DFT results

formula & space group & case & method & remark & result & expt. \\
\hline
orthorhombic ZnAu & No. 51 & - & HSE12 & doubtful & V/N 15.8 A^3/atom & ZnAu (Pm-3m): volume 15.48 Å³/atom (diffraction) \\
tetragonal Zn$_4$SnSe$_5$ & No. 82 & - & PBEsol & without LO-TO splitting & maximum zone-center phonon frequency (no LO-TO splitting) 214 1/cm & - \\
tetragonal SnAlCuS$_4$ & No. 82 & - & HSE06 & - & lowest zone-centre optic mode frequency (negative when imaginary) 82.51 1/cm & - \\
Ti3Cu4Ge2 & P-62m & - & vdW-DF3-opt1 & - & V/N 13.8 A^3/atom & - \\
rhombohedral Ga$_5$P$_2$As$_2$Sb & No. 160 & +1% (10$\bar{1}$0) biaxial strain & HSE06 & - & calculated lowest direct band-gap energy E$_{dir}$ 0.351 eV; energy difference ΔE with respect to the unstrained lattice 2.280 meV atom⁻¹; mean in-plane stress (negative in compression) 1.607 GPa & - \\
cubic Ni$_4$PtZr & No. 216 & at 2.5 GPa & r2SCAN & - & unit-cell edge length a 6.700 angstrom; ρ$_{calc}$ 11.51 g/cm³; mean NN distance 2.493 angstrom; minimum first-shell coordination distance d$_{min}$ of Pt 2.776 angstrom; maximum distance from Pt to its first-shell neighbors 2.901 angstrom; (V − V$_0$)/V$_0$ -1.096 % & - \\
tetragonal Ti$_2$ZrPb$_3$O$_9$ & No. 99 & - & HSE06 & - & V/N 13.8 A^3/atom & - \\
tetragonal SiS$_2$ & No. 122 & - & PBEsol & - & lattice thermal conductivity at 300 K, averaged over x, y and z 10.47 W m-1 K-1; in-plane (⊥ c) lattice thermal conductivity at 300 K 9.447 W m-1 K-1; κ$_{ph}$ ∥ c at 300 K 12.53 W m-1 K-1; average lattice thermal conductivity of the isotopically pure crystal at 300 K 10.63 W m-1 K-1 & - \\
rhombohedral AlIn$_4$AsP$_4$ & No. 160 & - & r2SCAN & - & E$_{form}$ -0.42 eV per atom & - \\
HfZr5Rh4Cu2 & I4mm & +4.5% biaxial strain in the (110) plane & r2SCAN & - & unit-cell edge length a 4.624 angstrom; unit cell dimension c 20.10 angstrom; ρ$_{calc}$ 9.124 g/cm³; mean NN distance 2.831 angstrom; minimum first-shell coordination distance d$_{min}$ of Cu 2.802 angstrom; maximum distance from Cu to its first-shell neighbors 3.466 angstrom & - \\
rhombohedral NbSrO$_3$ & No. 167 & - & r2SCAN & doubtful: two programs disagree under PBEsol & reflectivity at 589 nm 59.96 %; real refractive index (589 nm) 0.211; k at 589 nm 0.799 & - \\
tetragonal AlBN$_2$ & No. 115 & +2% biaxial strain in (001), no Poisson relaxation & LDA & - & energy difference ΔE with respect to the unstrained lattice 11.96 meV atom⁻¹; mean in-plane stress (negative in compression) 11.91 GPa & - \\
TaNbRh2In & Cmcm & - & PET-OMat-S (machine-learned potential) & - & V/N 17.2 A^3/atom & - \\
Li2MnSnSe4 & I-4 & +3% biaxial strain in the (001) plane & r2SCAN & - & highest zone-center phonon frequency of the computed cell 336.0 1/cm; maximum site-projected spin moment 4.424 μ_B; energy difference ΔE with respect to the unstrained lattice 4.011 meV atom⁻¹; mean in-plane stress (negative in compression) 0.805 GPa & - \\
tetragonal GaAlCo$_4$Fe$_2$C$_2$ & No. 139 & - & HSE06 & - & calculated energy gap 0.00 eV & - \\
YTiPO & P4/nmm & - & r2SCAN & - & near-Fermi-level density of states (DOS, window half-width ≈ 0.2 eV) 0.413 states/eV per atom & - \\